First-principles data

| crystal | space group | system | experiment | theory | remark | result |
|---|---|---|---|---|---|---|
| CuAu-type PtNi | - | - | - | BLYP | - | K_0 206 GPa |
| alpha-NiS | #194 | - | - | PBEsol | - | DOS within ~0.2 eV of E_F 0.620 states/eV per atom; average Fermi velocity 3.684 10⁵ m/s; direction-averaged Drude plasma frequency 4.674 eV; bare in-plane plasma frequency ω_p,ab 4.044 eV; Drude plasma frequency for light polarized along c 5.729 eV; product of resistivity and electron mean free path, averaged over directions 10.51 10⁻¹⁶ Ω m² |
| NbMo3S4Se4 | P3m1 | +4.5% biaxial strain in the (0001) plane | - | GFN1-xTB (tight binding) | doubtful: it relaxed to a cell whose proportions differ from the given one's by over 8% | cell volume per atom 19.7 Å³/atom |
| PtK2C2 | #164 | under biaxial strain of -2% in the (0001) plane | - | PBE | - | cell volume per atom 23.4 Å³/atom |
| NiPd3 | Pm-3m | - | - | SevenNet-0 (machine-learned potential) | - | longitudinal sound speed in the polycrystalline material 4.964 km s⁻¹; polycrystalline shear wave velocity 2.305 km s⁻¹; elastic Debye temperature θ_D 317.7 K |
| γ-Y2Si2O7 | P21/c | - | bulk modulus 112 GPa (γ, ceramic) | PBE | - | K_0 132 GPa |
| CrNaP2S7 | #5 | under biaxial strain of +1.2% in the (001) plane | - | PET-OMat-S (machine-learned potential) | - | strain energy per atom 1.363 meV atom⁻¹; half-trace of the in-plane stress tensor (compression negative) 0.711 GPa |
| MgZnO2 | P-6m2 | - | - | MACE-MPA-0 (machine-learned potential) | - | K_0 140 GPa |
| GaGdO3 | #161 | - | - | HSE06 | - | magnetic moment per atom 1.40 μB/atom |
| InBaO2I | #63 | - | - | PBE+D4 | - | Voigt–Reuss–Hill shear modulus 15.90 GPa; Hill-averaged Young's modulus 41.21 GPa; VRH Poisson's ratio 0.296; longitudinal sound speed in the polycrystalline material 3.236 km s⁻¹; polycrystalline shear wave velocity 1.742 km s⁻¹ |
| SiC | #194 | - | - | r2SCAN+D4 | - | DOS within ~0.2 eV of E_F 0.074 states/eV per atom |
| Co4MoTi | #216 | - | - | EAM (force field) | without LO-TO splitting | highest-frequency Γ mode without LO–TO splitting 416 1/cm |
| Cu2Ga3Al3 | P-4m2 | at 10 GPa | - | PBEsol | - | DOS within ~0.2 eV of E_F 0.311 states/eV per atom |
| hexagonal LiO | #194 | -0.8% uniaxial strain parallel to [11-20] | unstrained LiO (P63/mmc): optical gap 3.0 eV (powder, 295 K, UV/Vis diffuse reflectance) | HSE06@PBE | - | calculated energy band gap 4.20 eV |
| SnSiSSe3 | - | two-dimensional (2D) nanosheet | - | HSE06 | doubtful | E_vac − E_CBM 5.47 eV |
| NiCo2Fe | #12 | +3% uniaxial strain parallel to [010] | - | PBEsol | - | DOS within ~0.2 eV of E_F 1.095 states/eV per atom; average Fermi velocity 2.595 10⁵ m/s; electron spin polarization in an energy window around E_F -70.74 %; largest atomic spin magnetic moment 2.629 μ_B |
| Zr2Ta2WRe | C2/m | - | - | r2SCAN | - | ΔH_f -0.25 eV/atom |
| MnLa2SiO6 | #123 | - | - | PBEsol | - | magnetic moment per atom 0.33 μB/atom |
| In3AlPAs3 | #6 | at a pressure of 4.5 GPa | - | LAK | - | hole effective mass (harmonic mean over directions) 0.216 m₀ |
| Ti6SiSb | #187 | at a pressure of 7.5 GPa | - | PBE | - | DOS within ~0.2 eV of E_F 1.062 states/eV per atom |
| ZnMnSb2O7 | #5 | -1.6% uniaxial strain parallel to [010] | - | LDA | - | largest atomic spin magnetic moment 4.642 μ_B; strain energy per atom 0.388 meV atom⁻¹; uniaxial stress σ (positive in tension) -0.533 GPa |
| InSbTe3 | - | two-dimensional (2D) nanosheet | - | LDA | doubtful | work function Φ 5.28 eV |
| ZrGeSiN4 | #6 | - | - | PBE | - | average electron effective mass 0.42 m₀ |
| GaPO4 | #82 | +3.6% uniaxial strain parallel to [110] | - | r2SCAN | - | strain energy per atom 1.664 meV atom⁻¹; uniaxial stress σ (positive in tension) 1.289 GPa |
| NaSc2AuO4 | C2/m | - | - | SevenNet-0 (machine-learned potential) | - | ΔH_f -2.55 eV/atom |
| Hg4SeTe3 | #215 | -1.2% uniaxial strain parallel to [111] | - | Stillinger-Weber (force field) | - | cell volume per atom 32.1 Å³/atom |
| MnCoPd3Ni3 | P-4m2 | +0.5% biaxial strain in the (001) plane | - | PBE | - | DOS within ~0.2 eV of E_F 1.027 states/eV per atom; electron spin polarization in an energy window around E_F -71.53 %; largest atomic spin magnetic moment 3.633 μ_B |
| InS | - | two-dimensional (2D) nanosheet | - | PET-MAD-S 1.6 (machine-learned potential) | - | frequency of the lowest Γ-point optical mode (negative values denote imaginary frequencies) 38.98 1/cm |
| AlScN2 | #156 | at a pressure of 3 GPa | - | PBE | - | calculated minimum direct energy gap 3.258 eV |
| orthorhombic MgGeN2 | - | under biaxial strain of -2% in the (001) plane | - | PET-OMat-S+D3(BJ) (machine-learned potential) | - | cell volume per atom 11.5 Å³/atom |
| Sn2S3Se | #156 | - | - | r2SCAN+rVV10 | - | calculated energy band gap 0.88 eV |
| MnZr3 | #123 | - | - | PBE | - | DOS within ~0.2 eV of E_F 1.322 states/eV per atom; average Fermi velocity 2.991 10⁵ m/s |